First-principles data

compound  space group  system  theory  remark  result  observed
Ta2CN (110)  Cmc21, #36  8.2 Å film  mBEEF  doubtful: it includes the strain energy of another functional's geometry  surface energy γ 2.65 J m-2  -
Mo8TaTi3  Immm, #71  chromium replacing molybdenum (next to 9 Mo, 2 Ta and 3 Ti), 1 in 24  HSE06 hybrid DFT  -  density of states within about 0.4 eV of the Fermi energy 0.580 states/eV per atom  -
Pt4ZrS5Se5  Cm, #8  atomically thin sheet, 2 layers  SevenNet-l3i5+D3(BJ) (machine-learned potential)  -  cleaving energy 0.51 J m-2  -
BaCrS3  P63/mmc  (10-10) surface, 5.7 Å film  PBEsol+SOC  -  magnetic moment per atom 0.36 μB/atom  -
Zn3Pd2Ti  P4mm, #99  neutral zinc-on-palladium antisite (next to 4 Pd, 4 Ti and 6 Zn), 24-atom cell  HSE12s  -  density of states within about 0.4 eV of the Fermi energy 0.344 states/eV per atom; spin polarisation of the electronic states near the Fermi level 5.53 %; total spin magnetic moment of the cell 3.896 Bohr magnetons; largest on-site spin moment 0.832 Bohr magnetons  -
ordered AlAs0.5Sb0.5 (11-20)  P3m1, #156  10.4 Å film  HSE06 hybrid DFT  -  ionisation energy 5.40 eV  -
Al2NP (010)  Cm, #8  8.7 Å film  TASK  -  ionisation energy 5.45 eV  -
Ni2Y3Si2 (100)  Immm, #71  8.0 Å film  HSE06 hybrid DFT  -  density of states within about 0.2 eV of the Fermi energy 0.561 states/eV per atom  -
ordered NbAs0.5P0.5  C2, #5  neutral arsenic-site vacancy (site 2 of 2), 36-atom cell, from the pure elements  HSE06 hybrid DFT  doubtful: it includes the strain energy of another functional's geometry  E_form 4.27 eV  -
AgCs5O2Te  P4/mmm, #123  -  PBE0  -  theoretical energy band gap 2.90 eV  -
AgYCa2 (110)  P4mm, #99  5.2 Å film  DFT (PBEsol)  -  theoretical energy band gap 0.00 eV  -
Bi4As3  R-3m  -  BEEF-vdW  doubtful  density of states within about 0.4 eV of the Fermi energy 0.531 states/eV per atom  -
stibnite Sb2S3  Pnma, #62  zirconium replacing antimony (3-fold site), 1 in 16  HSE06+D3(BJ)  -  theoretical largest energy gap near the Fermi level 1.434 eV; theoretical highest occupied to lowest unoccupied eigenvalue gap 0.000 eV  undoped Sb2S3 (orthorhombic layered stibnite, Pnma): band gap 1.73 eV (single crystal, UV-visible absorption)
ordered NbMoS2.5Se1.5  P1, #1  -  r2SCAN meta-GGA  -  density of states within about 0.4 eV of the Fermi energy 0.534 states/eV per atom  -
ordered Mg0.2Cd0.8Se (100)  I-4, #82  14.4 Å film  BEEF-vdW  doubtful: it includes the strain energy of another functional's geometry  surface energy γ 0.61 J m-2  -
VTiGe  I4/mmm, #139  neutral nitrogen interstitial defect, 30-atom cell  DFT (PBEsol)  -  density of states within about 0.4 eV of the Fermi energy 0.540 states/eV per atom  -
W5S7Se3  -  Sb substituting for S (site 3 of 7) in a sheet, 1 in 14  DFT-LDA  -  ionisation energy 5.64 eV  -
IrMnHf2  P4/mmm, #123  -  N12  -  density of states within about 0.4 eV of the Fermi energy 0.439 states/eV per atom  -
Ta2Nb5Co6  R-3m  (10-11) surface, 12.6 Å film  HSE06 hybrid DFT  doubtful: it includes the strain energy of another functional's geometry  surface energy γ 3.07 J m-2  -
YRu4P2  P42/mnm  (001) surface, 3.7 Å film  HSE12s  -  density of states within about 0.2 eV of the Fermi energy 0.817 states/eV per atom  -
Al6Cu2Ru  P-3m1, #164  zinc replacing copper, 1 in 8  r2SCAN meta-GGA  -  substitution energy E_sub 0.31 eV  -
ordered MoOBr1.5Cl2.5  P1, #1  -  r²SCAN+rVV10  -  formation energy per atom -1.25 eV/atom  -
ZnO  -  -  B1WC  -  volume 11.7 Å³ per atom  volume 11.90 Å³/atom (298 K, diffraction)
ZnInScN  Cmcm, #63  -  r2SCAN meta-GGA  -  theoretical density 5.859 g/cc; mean distance to the closest neighbouring atom 2.428 angstrom; a-axis length 3.526 angstrom; cell parameter along the b axis 17.78 angstrom; unit-cell parameter c 4.324 angstrom; mean nearest-neighbour (NN) distance of scandium for a coordination number of 2 2.124 angstrom  -